Computed values

- tetragonal CaZnO2 (P-4m2, #115): HSE06@PBE theoretical smallest direct gap 3.542 eV
- tetragonal SnBi2Se4 (I-4m2, #119): PBEsol volume 28.5 Å³/atom
- TaNbN2 (Pmm2), -1.2% biaxial strain in the (100) plane: PBE lattice constant a 2.904 Å, lattice constant b 2.921 Å, lattice constant c 15.17 Å, density 11.69 g/cm³, mean distance to the nearest neighbour 2.221 Å, shortest distance from Ta to its first shell of neighbours 2.208 Å
- tausonite (SrTiO3), uniaxially strained by +1.5% along [001]: PBEsol+U volume 11.9 Å³/atom; vs measured: unstrained SrTiO3 (Pm-3m): volume = 11.85 Å³/atom (diffraction)
- Ni15Al4Ge (P4/mmm), +1.5% shear strain between [110] and [001]: PBEsol (remark: doubtful) density of states within about 0.4 eV of the Fermi level 0.858 states/eV per atom
- monoclinic TaNbW2O8 (Pm, #6): PET-OMAD-S (machine-learned potential) volume 11.3 Å³/atom
- CdGe3Cu2O6 (P4mm): rev-vdW-DF2 density of states within about 0.4 eV of the Fermi level 0.216 states/eV per atom
- Bi2FeAlO6 (P4/mmm), at 6 GPa: PBEsol volume 10.4 Å³/atom
- WP (P63mc): PW91 (remark: doubtful) mean Fermi velocity 4.406 10⁵ m/s
- tetragonal Zn3As2 (P4_2/nmc, #137): PBEsol density 5.771 g/cm³, mean distance to the nearest neighbour 2.440 Å, lattice constant a 8.279 Å, lattice constant c 11.62 Å, mean distance from the As site to its first shell of neighbours 2.492 Å; vs measured: density = 5.578 g/cm³ (D5_9, tetragonal), a = 8.316, c = 11.76 Å (Zn3P2 type)
- monoclinic SiGe5Sb8 (Pm, #6): r²SCAN mean distance from the Sb site to its 3 nearest neighbours 2.701 Å
- rhombohedral Ge2C3 (R-3m, #166): rVV10 density of states within about 0.2 eV of the Fermi level 0.165 states/eV per atom
- orthorhombic MgCd2ZnO4 (Amm2, #38): MACE-MPA-0 (machine-learned potential) energy of formation -1.63 eV/atom
- trigonal Ga2NAs (P3m1, #156), (0001) in-plane biaxial strain of +2.4%: r²SCAN strain normal to the (0001) plane -1.320 %
- tetragonal PbAl2ZrO6 (P4/mmm, #123): PBEsol theoretical band gap 1.82 eV
- tetragonal Sr2HfZrO6 (P4/mmm, #123), at 6 GPa: HSE06@PBE theoretical smallest direct gap 5.522 eV
- monoclinic Zr3Si3N8 (Pm, #6): HSE06 theoretical smallest direct gap 3.025 eV
- ScLuS3 (R-3c): PBE theoretical smallest direct gap 1.636 eV
- rhombohedral Co3PdGeSi3 (R3, #146), uniaxially strained by -2.4% along [0001]: PBE theoretical band gap 0.00 eV
- Rb3CsCl3I (Pm-3m), +2% uniaxial strain along [110]: PBE hole mass (harmonic mean over directions) 1.496 m_e, energy relative to the unstrained cell 0.628 meV/atom, uniaxial stress, positive in tension 0.257 GPa
- GeSi3O8 (Immm), +3% biaxial strain in the (010) plane: GW (G0W0 from PBE) theoretical smallest direct gap 5.462 eV
- L10 NiFe (P4/mmm), at 15 GPa: PBEsol lowest optical phonon at the zone centre (negative if imaginary) 235.3 cm⁻¹
- Ba2MgB6O12 (R-3), at 1.5 GPa: PBE lattice constant a 7.115 Å, lattice constant c 16.80 Å, density 3.760 g/cm³, mean distance to the nearest neighbour 1.527 Å, shortest distance from O to its first shell of neighbours 1.328 Å, longest distance from O to its first shell of neighbours 1.417 Å; vs measured: Ba2MgB6O12 (R-3) at ambient pressure: a = 7.094, c = 16.721 Å (single crystal, single-crystal X-ray diffraction)
- Be5CoO6 (Cm): LDA (remark: not the ground state) density 3.783 g/cm³, mean distance to the nearest neighbour 1.643 Å, lattice constant a 10.13 Å, lattice constant b 2.702 Å, lattice constant c 6.647 Å, β of the conventional cell 105.2 °
- L12 Ni3Pd: PBE net moment 0.60 μB/atom; vs measured: Ni0.75Pd0.25 (alloy, Fm-3m): saturation moment per atom = 0.59 μB
- tetragonal HfBrCl (P4/nmm, #129): TPSS (remark: doubtful: it includes the strain energy of another functional's geometry) energy of formation -0.61 eV/atom
- trigonal AuInS2 (P3m1, #156): PBE+D3(BJ) energy of formation -0.26 eV/atom
- monoclinic Th2MnN3 (C2/m, #12): optB86b-vdW theoretical band gap 0.00 eV
- TiNiAl2 (Fm-3m), at 4.5 GPa: PBEsol theoretical band gap 0.00 eV
- monoclinic Li2PbO2 (C2/c, #15): r²SCAN (remark: doubtful) hole mass (harmonic mean over directions) 1.597 m_e
- monoclinic Nb2ZrRe (P2/m, #10): MACE-MPA-0 (machine-learned potential) volume 18.1 Å³/atom
- TaVO5 (Cmcm): vdW-DF-cx (remark: doubtful) mean electron mass 0.52 m_e